DFT results

* ordered Na0.5Li0.5Cl (P4/mmm), -4.5% biaxial strain in the (001) plane: GW (G₀W₀@PBE) calculated bandgap energy 8.46 eV
* Mg3HgO4 (Cmmm): GW (G₀W₀@PBEsol) calculated bandgap energy 1.76 eV
* ordered In0.25Ga0.75Te (P3m1): HSE06@PBE calculated bandgap energy 0.65 eV
* ordered Cd0.5Zn0.5S (P-6m2): rev-vdW-DF2 calculated bandgap energy 0.00 eV
* BAl2N3 (P3m1): GW (G₀W₀@PBE) calculated bandgap energy 4.38 eV
* TiSTe (R3m), at 2 GPa: PBE+D3(BJ) calculated bandgap energy 0.00 eV
* Sc2Ge2Te5 (P-3m1), -4.5% uniaxial strain along [1-100], other dimensions held: GLLB-SC calculated bandgap energy 0.58 eV
* indium thallium aluminum antimonide (In3Tl2AlSb6) (C222): HSEsol calculated bandgap energy 0.00 eV
* strontium titanium oxide (SrTiO3) (R3m): GW (G₀W₀@PBE) calculated bandgap energy 3.67 eV; vs lab value: SrTiO3 (Pm-3m): band gap = 3.1 eV (powder, diffuse reflectance)
* Ti4C3N (R-3m), -0.75% biaxial strain in the (0001) plane: rSCAN calculated bandgap energy 0.00 eV
* ordered AlP0.875As0.125 (Cm), +2% biaxial strain in the (010) plane, other dimensions held: HSE06@PBE calculated bandgap energy 1.17 eV
* rhombohedral Ba2BiTaO6: DFT-r2SCAN calculated bandgap energy 2.93 eV; vs lab value: Ba2BiTaO6 (R-3): band gap = 3.2 eV (film, 40 nm, optical absorption)